Computed values

| Formula | Space group | Method | Bulk modulus [GPa] | experiment |
|---|---|---|---|---|
| Be2SiO4 | R-3 | BEEF-vdW | 172 | bulk modulus = 212.8 GPa (isotropic average of measured elastic constants) |
| rutile MgF2 | No. 136 | vdW-DF2 | 95 | bulk modulus = 99.1 GPa |
| NaClO3 | No. 198 | r2SCANh | 31 | bulk modulus = 26 GPa (single crystal, 298 K, from single-crystal elastic constants) |
| rhombohedral Bi2Te3 | No. 166 | PBE0, Reuss's bound, as under hydrostatic pressure | 12 | bulk modulus = 37.4 GPa (at room temperature) |
| pseudobrookite MgTi2O5 | - | AM05 | 168 | bulk modulus = 167 GPa (single crystal, high-pressure single-crystal X-ray diffraction to 8 GPa) |
| geikielite (MgTiO3) | - | HSE06 | 181 | bulk modulus = 161 GPa (single crystal, high-pressure single-crystal X-ray diffraction) |
| hcp Cd | P63/mmc | rev-vdW-DF2 | 48 | bulk modulus = 47.7 GPa |
| BiCuOSe | P4/nmm | r2SCAN | 86 | bulk modulus = 83 GPa (powder, synchrotron XRD in diamond anvil cell) |
| rock-salt CsF | Fm-3m | HSE06 | 22 | bulk modulus = 25 GPa |
| sphene (CaTiSiO5) | No. 15 | AM05 | 124 | bulk modulus = 131.4 GPa (titanite structure, A2/a, isothermal, high-pressure phase, fit to data above 3.6 GPa, K' fixed at 4, high-pressure X-ray diffraction) |
| B2 LaAg | - | HSE06 | 52 | bulk modulus = 48.9 GPa (270 K, from measured elastic constants) |
| YbTe | No. 225 | PBE+D3 | 44 | bulk modulus = 46 GPa (298 K) |
| CaSnO3 | Pnma | optB86b-vdW | 152 | bulk modulus = 162.6 GPa (single crystal, single-crystal X-ray diffraction under pressure) |
| zinc-blende InAs | - | MS2 | 56 | bulk modulus = 60 GPa (zincblende) |
| hauerite (MnS2) | - | PBEsol | 163 | bulk modulus = 76 GPa (hauerite, powder, isothermal, static compression) |
| Bi2MnTe4 | No. 166 | vdW-DF2 | 24 | - |